compound	symmetry	method	result	experiment
AgGaCl4	I-4	r²SCAN+rVV10	bulk over shear modulus 4.46; longitudinal sound speed 2.28 km/s; transverse sound speed 0.95 km/s; mean sound speed 1.07 km/s; Debye temperature 107 K; minimum lattice thermal conductivity 0.26 W/(m K)	-
Sr2CaSiO	P4/mmm	r²SCAN	formation energy -1.50 eV/atom	-
K<sub>2</sub>HfTeO<sub>6</sub>	Fm-3m, #225	r²SCAN	electrons per atom (filled shells, K 3p) 6.0; band centre from the valence band top (filled shells, K 3p) -11.07 eV; electrons per atom (filled shells, Hf 5d) 1.8; band centre from the valence band top (filled shells, Hf 5d) -3.34 eV; electrons per atom (filled shells, Te 5s) 0.7; band centre from the valence band top (filled shells, Te 5s) -9.51 eV	-
MgInMoO4	Imma	r²SCAN+U	mean Bader charge (Mg) 1.75 e; mean Bader charge (In) 1.93 e; mean Bader charge (Mo) 1.91 e; mean Bader charge (O) -1.40 e	-
Zr<sub>2</sub>Se (zirconium selenide)	C2/m, #12	r²SCAN	volume 22.9 Å³/atom	Zr2Se (Pnnm): volume = 19.91 Å³/atom (diffraction)
C<sub>16</sub>H<sub>26</sub>B<sub>2</sub>N<sub>2</sub>O<sub>8</sub>	P1, #1	r²SCAN+rVV10	distance to the next valence band 0.04 eV	-
Sc<sub>2</sub>CO	Pmmn, #59	r²SCAN	interband onset 0.44 eV; sunlight absorbed by an opaque piece 66 %; daylight through a 10 nm film 46 %; width of hyperbolic range 0.00 eV; mean interband ε2 from 800 to 2500 nm 7.9	-
Cs<sub>2</sub>CaCoCl<sub>6</sub> (cesium calcium cobalt chloride)	Fm-3m, #225	r²SCAN+U+rVV10	volume 27.4 Å³/atom	-
Nd-Cd-Tl compound NdCdTl	P6<sub>3</sub>/mmc, #194	r²SCAN	mean Bader basin volume (Nd) 23.3 Å³; mean Bader basin volume (Cd) 25.2 Å³; mean Bader basin volume (Tl) 32.1 Å³	-
Zr-Ti-Mn compound ZrTi<sub>3</sub>Mn<sub>2</sub>	P4/mmm, #123	r²SCAN	colour CIELAB (L*) 78; colour CIELAB (a*) 0.00; colour CIELAB (b*) 0.00; colour CIELAB (C*) 1	-
Sc2GaC	P63/mmc	r²SCAN	colour CIELAB (L*) 76; colour CIELAB (a*) 0.00; colour CIELAB (b*) 10; colour CIELAB (C*) 10	-
Ba<sub>2</sub>Ag(BO<sub>3</sub>)<sub>2</sub>	C2/m, #12	r²SCAN	elastic constant (C11) 68.3 GPa; elastic constant (C12) 48.0 GPa; elastic constant (C13) 36.9 GPa; elastic constant (C22) 203 GPa; elastic constant (C23) 69.1 GPa; elastic constant (C33) 123 GPa	-
SrCu<sub>2</sub>Se<sub>2</sub> (strontium copper selenide)	I4/mmm, #139	HSE	calculated least direct gap 1.83 eV; calculated band gap with spin-orbit coupling 1.82 eV	-
Hg<sub>2</sub>TcBr<sub>8</sub> (mercury technetium bromide)	C2/m, #12	r²SCAN+rVV10	hole density of states mass 5.4 m_e; effective density of valence states at 300 K 3.1e+20 per cm³; distance to the next valence band of its spin 0.02 eV	-
Rb<sub>3</sub>Mg<sub>2</sub>H<sub>7</sub> (rubidium magnesium hydride)	I4/mmm, #139	HSE	calculated least direct gap 4.69 eV; calculated band gap with spin-orbit coupling 4.25 eV	-
Ba<sub>3</sub>SbAs	P2<sub>1</sub>/c, #14	r²SCAN + spin-orbit coupling	valence spin splitting 0.00 meV; valence spin splitting coefficient α 0.00 eV Å; conduction spin splitting 0.00 meV; conduction spin splitting coefficient α 0.00 eV Å	-